Li2CuTaO4 [P21/c] / hybrid DFT (HSE06) / calculated bandgap: 3.5 eV
BaMnSi (barium manganese silicide) [P4/nmm] / r²SCAN+rVV10 / volume per atom: 25 Å3/atom
Sc2RhH2 [I4/mmm] / r²SCAN+rVV10 / calculated bandgap: 0.0 eV
Ba2Cd [I4/mmm] / DFT (r2SCAN) / magnetic moment per atom: 0.0 Bohr magnetons per atom
TlGeBrF2 [P2_1/m] / r²SCAN+rVV10 / volume per atom: 23 Å3/atom
KNbO2F2 [Cmc21], gap: G0W0 / the Bethe-Salpeter equation (on r²SCAN's bands, from G0W0's gap) / calculated excitation energy of the lowest bright exciton (using the G0W0 quasiparticle gap): 4.08 eV
NiHgIn4 [Cmmm], wavelength: 633, thickness: 10 / DFT (PBEsol) / average 700–1350 nm optical absorption per particle volume for a small spherical nanoparticle in water: 2.4 μm² per μm³ / mean interband contribution to Im ε between 800 and 2500 nm: 68.4
SnSb2Te3 [P-3m1] / DFT (r2SCAN) / volume per atom: 31 Å3/atom
ZnNi(CN)4 [I-4m2] / DFT (PBE) / magnetic moment per atom: 0.0 Bohr magnetons per atom
Tl4V2O7 [R-3m] / DFT (r2SCAN) / effective electron mass mn* in the direction of lowest mass: 1.31 m_e / largest principal value of the conduction-band effective mass tensor: 47.69 m_e / conduction-band density of states effective mass: 4.75 m_e / energy of the next band above the CBM at the same k-point, relative to the CBM: 0.00 eV / smallest splitting between the lowest and next conduction bands near the conduction band minimum: 0.00 eV / abs(Ec↑ − Ec↓): 0.00 eV
AlH3 [Pm-3m] / hybrid DFT (HSE06) / calculated minimum vertical gap between the valence and conduction bands: 5.23 eV [measured: AlH3 (R-3c): optical gap 3.72 eV (powder, UV-vis diffuse reflectance absorption edge)]
Ca5Ga2N4 (calcium gallium nitride) [Cmce] / DFT (r2SCAN) / largest atomic magnetic moment: 0.04 μ_B / magnetic polarization J: 0.04 T / unsigned degree of spin polarisation at EF: 69 %
YGeSbO6 [Cm] / hybrid DFT (HSE06) / formation energy from the elements: -2.2 eV/atom
LiGeBO4 [I-4] / r²SCAN+rVV10 (remark: without LO-TO splitting) / highest optical phonon frequency at Γ: 930 1/cm
BaMg2Ge2 (barium magnesium germanide) [P4/nmm] / DFT (r2SCAN) / D_calc: 4.44 g/cm3 / E_hull (compound itself excluded from the hull): 34 meV atom⁻¹ / atomization energy per atom: 3.17 eV/atom / density of states at the Fermi level: 0.25 per eV per atom
WRu4B7 (tungsten ruthenium boride) [P-6m2] / DFT (r2SCAN) / formation energy from the elements: -0.3 eV/atom
AgMoO2(AsO4) [Pna2_1] / r²SCAN with independent particles and HSE06's gap, at long wavelengths / IPA birefringence Δn(0) in the static limit: 0.196 / index of refraction n(λ → ∞) at the independent-particle level: 2.08
InGaAl2N4 (indium gallium aluminum nitride) [Pm] / hybrid DFT (HSE06) / magnetic moment per atom: 0.0 Bohr magnetons per atom
Ga3AsTe2Br2 [P3m1] / r²SCAN+rVV10 / smallest splitting between the lowest and next conduction bands near the conduction band minimum: 0.27 eV / minimum splitting between the top two valence bands near the VBM: 0.00 eV / average in-plane electron effective mass: 0.12 m_e
PdSe6Br2 [P-1] / optB86b-vdW / formation energy from the elements: -0.1 eV/atom
AuSiP [P6_3mc] / r²SCAN+rVV10 / lowest optical phonon frequency at Γ: 50 1/cm / highest Γ-point phonon frequency including LO–TO splitting: 571 1/cm
LiZr3C2O2 [R-3m] / DFT (r2SCAN) / magnetic moment per atom: 0.0 Bohr magnetons per atom
PbTe2 (lead telluride) [I4/mcm] / r²SCAN+rVV10 / formation energy from the elements: -0.3 eV/atom
AuSH [Aem2] / r²SCAN+D4 / calculated bandgap: 2.1 eV